First-principles data

1. rhombohedral In₅PAsSb₃ in R3m: PET-MAD-S 1.6 (machine-learned potential) C44 19.70 GPa
2. trigonal zirconium titanium nitride ZrTi₂N₃ in P-3m1, -1.5% isotropic strain within the (10-10) plane: PET-OMat-S (machine-learned potential) V/N 10.3 A^3/atom
3. NiAs-type CrSb in P63/mmc: GGA-PBEsol (remark: without LO-TO splitting) highest-frequency Γ mode without LO–TO splitting 279 cm⁻¹
4. Cd2SO in P4/mmm, +0.5% biaxial strain in the (110) plane: r²SCAN strain perpendicular to the (110) plane -0.448 %
5. antiperovskite Co₃ZnC: SevenNet-0 (machine-learned potential) K0 206 GPa
6. orthorhombic W-Ir-Ag compound W₂IrAg in Pmm2: MACE-MPA-0 (machine-learned potential) lowest Γ-point phonon frequency excluding acoustic modes (imaginary reported as negative) 52.19 cm⁻¹
7. rhombohedral ruthenium niobium nitride RuNbN₂ in R-3m: MACE-MPA-0 (machine-learned potential) ΔHf -0.17 eV per atom
8. cubic silver sulfide Ag₂S in Pn-3m: HSE06+D4 computed lowest direct bandgap 2.789 eV [experiment: Ag2S (low-temperature monoclinic, P21/c): band gap = 1.0 eV (298 K)]
9. tetragonal GeZrSi₂O₈ in I-4m2: GGA-PBE directionally averaged hole effective mass (harmonic mean) 2.102 m_e
10. trigonal cadmium zinc oxide Cd₅ZnO₆ in P-3m1, +4.5% isotropic strain within the (0001) plane: CHGNet 0.3.0 (machine-learned potential) V/N 13.5 A^3/atom
11. orthorhombic Mn-Fe-Pt compound MnFePt in Fmm2: GGA-PBE D(E) averaged from about 0.4 eV below to about 0.4 eV above EF 1.159 states/eV per atom, largest local magnetic moment (spin contribution) 2.587 μ_B
12. tetragonal zinc cadmium lead oxide ZnCdPbO₃ in P4mm: r2SCAN+rVV10 D(E) averaged from about 0.4 eV below to about 0.4 eV above EF 0.045 states/eV per atom
13. monoclinic scandium aluminum oxide ScAlO₃ in Cm: RPBE (remark: doubtful: it includes the strain energy of another functional's geometry) ΔHf -2.93 eV per atom
14. trigonal Ge₅C₇ in P3m1, -2% isotropic strain within the (0001) plane: rVV10 V/N 11.5 A^3/atom
15. InPS4 in I-4, +1.5% uniaxial strain along [001]: PBE0@PBE computed lowest direct bandgap 4.274 eV [experiment: unstrained InPS4 (I-4): band gap = 3.44 eV]
16. cubic lead titanium oxide PbTiO₃ in Pm-3m, in the PbZrO₃ lattice: LDA computed lowest direct bandgap 1.681 eV
17. monoclinic GeSSe in P2/m: LDA ΔHf -0.24 eV per atom
18. rhombohedral Al₄PAs₃ in R3m: LDA computed lowest direct bandgap 1.939 eV
19. orthorhombic copper tantalum sulfide CuTaS₃ in Pnma: r2SCAN0 (remark: doubtful: the step to a band edge, which was taken from another method's bands, may not hold here) computed energy gap 1.99 eV [experiment: band gap = 1.24 eV (photoluminescence)]
20. orthorhombic strontium calcium hafnium oxide SrCaHf₂O₆ in Imm2: LDA crystal density 7.578 g/cc, average nearest-neighbour interatomic distance 2.113 Å, a 5.677 Å, b-axis lattice constant 7.925 Å, unit-cell parameter c 5.656 Å, mean bond length between the Hf site and its 6 nearest neighbours 2.054 Å
21. monoclinic Pt₃NiGeSi₃ in Pm, pressure: 5 GPa: r²SCAN V/N 14.3 A^3/atom
22. tetragonal Ru-Fe-Pd compound RuFe₂Pd in P4/mmm: MACE-MPA-0 (machine-learned potential) (remark: not the ground state) V/N 13.7 A^3/atom
23. Si3C2Ge in Cmc21: PET-OMAD-S (machine-learned potential) V/N 13.1 A^3/atom
24. trigonal Zn₆SSe₂Te₃ in P3m1: PET-OMat-S (machine-learned potential) V/N 26.0 A^3/atom
25. monoclinic SnSSe in P2/m, +3% [001] uniaxial strain: PBE+D3(BJ) d_max from Se to its first coordination shell 2.743 Å, mean transverse strain ε_trans -0.951 %
26. orthorhombic yttrium scandium indium nitride YScInN₃ in Imm2, -1.6% isotropic strain within the (001) plane: GGA-PBEsol strain energy per atom 8.539 meV per atom, average in-plane normal stress (+ tensile, − compressive) -6.493 GPa
27. cubic GaB₃P₄ in P-43m: PBE+D3(BJ) ΔHf -0.21 eV per atom
28. tetragonal strontium gold oxide SrAu₂O₄ in I4₁/a: GGA-PBEsol computed lowest direct bandgap 1.708 eV
29. chalcopyrite AgGaSe₂, +1.6% strain along [100], no Poisson relaxation: GGA-PBEsol strain energy per atom 1.375 meV per atom, σ_uniaxial (tensile > 0) 1.253 GPa
30. monoclinic gallium aluminum nitride Ga₃AlN₄ in Cm, Cm ordered phase, 33% dissimilar pairs: revPBE (remark: doubtful: it includes the strain energy of another functional's geometry) ΔHf -0.72 eV per atom
31. tetragonal In₅N₂P₂As in I-4m2, -1% isotropic strain within the (001) plane: GGA-PBEsol strain energy per atom 1.437 meV per atom, average in-plane normal stress (+ tensile, − compressive) -1.013 GPa
32. hexagonal Co-Ag compound CoAg in P-6m2, -2% isotropic strain within the (11-20) plane: EAM (force field) V/N 14.0 A^3/atom